Simulation summary

HfWO5 in I4mm, at 6 GPa
functional: LAK
conduction-band effective mass: 0.50 m₀

HfSiC2 in P3m1, trigonal
functional: PBEsol
remark: doubtful
static dielectric constant ε0: 17

Y2Ga5N7 in R-3m, rhombohedral
functional: PBEsol
harmonic mean of the directional hole effective masses: 0.707 m₀

Cd4SSe3 in Pm
functional: PBE0@PBE
calculated band gap Eg: 2.2 eV

Si2SnGe in P31m, trigonal, (0001) in-plane biaxial strain of -2%
functional: PBEsol
cell volume per atom: 23 A^3/atom

wurtzite CdTe, (0001) in-plane biaxial strain of +0.8%
functional: Stillinger-Weber (force field)
remark: without LO-TO splitting
highest phonon wavenumber at q = 0 (without LO–TO splitting): 168 cm⁻¹
experiment: unstrained CdTe (F-43m): highest zone-centre phonon = 141 cm⁻¹ (Raman scattering)

alpha-Y, +1.5% uniaxial strain parallel to [11-20]
functional: r²SCAN+rVV10
electronic density of states near the Fermi level (within about 0.2 eV): 1.843 states/eV per atom
Fermi-surface average of vF: 2.840 10⁵ m/s
strain energy per atom: 1.445 meV/atom
stress along the uniaxial loading direction (positive for tension): 0.959 GPa

Sn2SSe in Amm2, orthorhombic, keeping the Pb2SSe lattice
functional: r²SCAN+rVV10
mean NN distance: 2.622 Å
⟨d⟩ from the Sn site to its 5 NNs: 2.954 Å